{"compound": "orthorhombic LiGeNO", "space_group": "Pmmn", "method": "r2SCAN+D3(BJ)", "volume [Å3/atom]": 9}
{"compound": "In3Al3Sb2As4", "space_group": "P3m1", "system": "at 4 GPa", "method": "DFT (r2SCAN)", "volume [Å3/atom]": 26}
{"compound": "rhombohedral AlCu₂La", "space_group": "R3̄m", "method": "hybrid DFT (HSE06)", "volume [Å3/atom]": 20}
{"compound": "trigonal Ga₂Au₂YMg", "space_group": "P3̄m1", "method": "DFT (r2SCAN)", "volume [Å3/atom]": 19}
{"compound": "monoclinic Al₂Ag₂Mg", "space_group": "C2/m", "system": "+3.6% biaxial strain in the (001) plane", "method": "DFT (r2SCAN)", "volume [Å3/atom]": 18}
{"compound": "tetragonal BiTi₂", "space_group": "I4/mmm", "method": "DFT (r2SCAN)", "volume [Å3/atom]": 20}
{"compound": "orthorhombic Zn₂InMg", "space_group": "Cmmm", "method": "DFT-PBEsol", "volume [Å3/atom]": 19}
{"compound": "monoclinic Pt₂Tl₄S₂TeSe", "space_group": "Cm", "method": "DFT-PBEsol", "volume [Å3/atom]": 25}
{"compound": "orthorhombic Mg₃PbSeTe₃", "space_group": "Pmm2", "method": "r2SCAN+rVV10", "volume [Å3/atom]": 35}
{"compound": "AuMgBi", "space_group": "F-43m", "system": "at 3 GPa", "method": "PET-OMAD-S (machine-learned potential)", "volume [Å3/atom]": 23}
{"compound": "InGaPAs", "space_group": "P2221", "method": "DFT (LDA)", "volume [Å3/atom]": 23}
{"compound": "hexagonal SnNiLa", "space_group": "P6₃/mmc", "method": "PET-OMat-S (machine-learned potential)", "volume [Å3/atom]": 24}
{"compound": "monoclinic InBi₂Te₂Se₂Cl", "space_group": "Cm", "method": "DFT (r2SCAN)", "remark": "doubtful: it relaxed to a cell whose proportions differ from the given one's by over 8%", "volume [Å3/atom]": 31}
{"compound": "NbIr3", "space_group": "Pm-3m", "system": "+1% uniaxial strain along [110]", "method": "PET-MAD-S 1.6 (machine-learned potential)", "volume [Å3/atom]": 15, "experiment": "unstrained NbIr3 (Pm-3m): volume = 14.72 Å³/atom (diffraction)"}
{"compound": "rhombohedral InMg₅", "space_group": "R32", "method": "MS0", "volume [Å3/atom]": 23}
{"compound": "B2 rhodium aluminide", "method": "optB88-vdW", "volume [Å3/atom]": 14}
{"compound": "monoclinic ScInRb₂S₄", "space_group": "P2/m", "method": "DFT (r2SCAN)", "volume [Å3/atom]": 25}
{"compound": "orthorhombic NiScC₂", "space_group": "Amm2", "method": "TM", "volume [Å3/atom]": 10}
{"compound": "tetragonal Al₄CuRu", "space_group": "P4/mcc", "method": "PET-MAD-S 1.6 (machine-learned potential)", "remark": "doubtful", "volume [Å3/atom]": 16}
{"compound": "rhombohedral Sn₂Fe₃Nb₂", "space_group": "R3m", "method": "DFT (LDA)", "volume [Å3/atom]": 15}
{"compound": "Al2Ga2P2NSb", "space_group": "Pmm2", "method": "hybrid DFT (HSE06)", "volume [Å3/atom]": 19}
{"compound": "Cu3Au-type Ni₃Mn", "system": "-2% uniaxial strain along [110]", "method": "DFT (r2SCAN)", "volume [Å3/atom]": 11, "experiment": "unstrained Ni3Mn (Pm-3m): volume = 11.60 Å³/atom (diffraction)"}
{"compound": "cubic AlSc₃N₄", "space_group": "Pm3̄m", "method": "DFT-PBEsol", "volume [Å3/atom]": 11}
{"compound": "monoclinic MoZr₂", "space_group": "C2/m", "method": "DFT-PBEsol", "volume [Å3/atom]": 19}